First-principles data

When MgMnSr2O2Se2 (#8) is calculated with r2SCAN meta-GGA, the total magnetic moment per atom is 0.00 μ_B/atom.
We ran DFT-LDA on SnHf2Se4Te2 (#12) (remark: doubtful: it includes the strain energy of another functional's geometry) and found that its energy of mixing ΔE_mix (reference states: Hf3Se4Te2 and Sn3Se4Te2, both in space group C2/m) is 53.91 meV atom⁻¹.
When SrMo2O4 (I41/amd) is calculated with WC, the total magnetic moment per atom is 0.00 μ_B/atom.
We ran r2SCAN meta-GGA on Al3Co4Ge (#123) (biaxially strained by -3% in the (001) plane) (remark: doubtful; without LO-TO splitting) and found that its highest phonon wavenumber at q = 0 (without LO–TO splitting) is 392 cm⁻¹.
When MoSi2-type PdZr2 (#139) ([110]–[001] shear strain: +1.5%) is calculated with PET-MAD-S 1.6 (machine-learned potential), the lowest optical phonon frequency at Γ (imaginary shown as negative) is 106.9 cm⁻¹.
When CrC (Fm-3m) (+1.6% biaxial strain in the (110) plane) is calculated with DFT (PBEsol), the density of states within about 0.2 eV of the Fermi energy is 1.095 states/eV per atom, the Fermi velocity averaged over the Fermi surface is 2.675 10⁵ m/s, the spin polarisation of the electronic states near the Fermi level is 41.71 %, the largest local magnetic moment (spin contribution) is 0.829 Bohr magnetons, the strain energy is 6.908 meV atom⁻¹ and the half-trace of the in-plane stress tensor (compression negative) is 7.775 GPa.
When Zn7HgTe8 (#156) is calculated with r2SCAN meta-GGA (remark: without LO-TO splitting), the highest phonon wavenumber at q = 0 (without LO–TO splitting) is 200 cm⁻¹.
We ran r2SCAN+D3(BJ)-ATM+SOC on CdRbCl3 (#194) (biaxially strained by -1.5% in the (10-10) plane) and found that its mean atomic volume is 27.8 A^3/atom. Experimentally, unstrained CdRbCl3 (Pnma) has a volume of 26.90 Å³/atom (diffraction).
We ran HSE06 hybrid DFT on Al7AuCa2 (#115) and found that its calculated band gap is 0.00 eV.
When Zn2Sn2SSe3 (#160) is calculated with HISS+SOC, the calculated smallest valence-to-conduction band gap at the same k-point is 1.598 eV and the hole eff. mass (directional harmonic avg.) is 0.653 m0.
When CrY2N (#166) (biaxially strained by +3% in the (0001) plane) is calculated with HSE12s, the mean atomic volume is 22.0 A^3/atom.
We ran r2SCAN meta-GGA on BeSe (#136) and found that its a is 6.267 Å, its lattice constant c is 3.666 Å, its mass density is 4.058 g cm⁻³, its mean nearest-neighbour (NN) spacing is 2.213 Å and its average distance from Se to its 4 nearest neighbors is 2.237 Å. Measurements on BeSe (sphalerite, F-43m) find a density of 4.315 g/cm³.
We ran r2SCAN meta-GGA on BaSr3Co2Pd2N2 (Fmmm) (+1% biaxial strain in the (010) plane, other dimensions held) and found that its mean nearest-neighbour (NN) spacing is 2.449 Å, its min. Ba–1NN distance is 2.852 Å and its maximum distance from Ba to its first-shell neighbors is 2.852 Å.
We ran DFT (PBEsol) on ZrWGe2 (#187) and found that its bulk modulus is 158 GPa.
We ran HSE06 hybrid DFT on AuLiAs2 (#12) and found that its calculated smallest valence-to-conduction band gap at the same k-point is 1.570 eV.
We ran HSE06 hybrid DFT on ZrGe5N8 (#166) and found that its calculated smallest valence-to-conduction band gap at the same k-point is 2.144 eV.
When V5RhAl2 (P-4m2) is calculated with DFT (PBEsol), the resistivity ρ at 300 K is 104.9 μΩ cm.
We ran DFT (PBEsol) on CaCrMnP2 (I-4m2) (+3% biaxial strain in the (100) plane, other dimensions held) (remark: without LO-TO splitting) and found that its highest phonon wavenumber at q = 0 (without LO–TO splitting) is 399 cm⁻¹.
We ran HSE06 hybrid DFT on RhCo7 (Fm-3m) (remark: doubtful: the run may have ended in a false, metastable or unconverged electronic or spin state) and found that its total magnetic moment per atom is 1.82 μ_B/atom.
When Zn2Ag4ScYSr2 (#21) is calculated with HSE06 hybrid DFT, the bulk modulus is 46 GPa.
We ran r2SCAN meta-GGA on AlGa3InSb5 (#160) (biaxially strained by -1% in the (0001) plane) and found that its calculated band gap is 0.18 eV.
When hexagonal diamond Si (#194) (under uniaxial strain of +0.5% in the [0001] direction) is calculated with HSE06 hybrid DFT, the calculated smallest valence-to-conduction band gap at the same k-point is 1.770 eV. Experiment gives unstrained Si (Fd-3m) a smallest direct gap of 3.4 eV (300 K).
We ran MACE-MPA-0 (machine-learned potential) on KNa3H2O2Cl2 (Pm) and found that its Hill-averaged shear modulus GH is 9.13 GPa, its Young's modulus (Voigt–Reuss–Hill average) is 24.07 GPa, its ω_max(Γ) of the simulation cell is 3646 cm⁻¹, its energy of mixing ΔE_mix (reference states: K2HOCl and Na2HOCl, both in space group P21/m) is 13.66 meV atom⁻¹, its VRH Poisson's ratio is 0.318 and its polycrystalline longitudinal sound velocity is 4.114 km s⁻¹.
When Ca3SrSe8 (#3) is calculated with PET-OMat-S (machine-learned potential), the bulk modulus is 35 GPa.
When Cd2Hg2Se3Te (#6) (biaxially strained by -0.75% in the (100) plane) is calculated with Stillinger-Weber (force field), the lowest optical phonon frequency at Γ (imaginary shown as negative) is 51.19 cm⁻¹.
We ran HSE06 hybrid DFT on AlGa3SbP2N (#25) and found that its heat of formation is -0.36 eV per atom.
When K2O (P42/mnm) is calculated with DFT (PBEsol), the mean atomic volume is 25.4 A^3/atom. Experimentally, K2O (Fm-3m) has a volume of 22.22 Å³/atom (diffraction).
We ran DFT-LDA on TiZr2Al (#123) and found that its heat of formation is -0.21 eV per atom.
We ran rVV10 on GaSc2P (#63) and found that its density of states within about 0.2 eV of the Fermi energy is 0.549 states/eV per atom.
When TlMoOCl4 (#5) (biaxially strained by -0.75% in the (100) plane) is calculated with rVV10, the total magnetic moment per atom is 0.14 μ_B/atom.
We ran PET-MAD-S 1.6 (machine-learned potential) on InScYN3 (#156) (remark: without LO-TO splitting) and found that its highest phonon wavenumber at q = 0 (without LO–TO splitting) is 611 cm⁻¹.
We ran SG4 on CaBaAs2 (#187) (under uniaxial strain of -2% in the [1-100] direction) and found that its strain energy is 2.128 meV atom⁻¹ and its uniaxial tensile stress (negative in compression) is -1.069 GPa.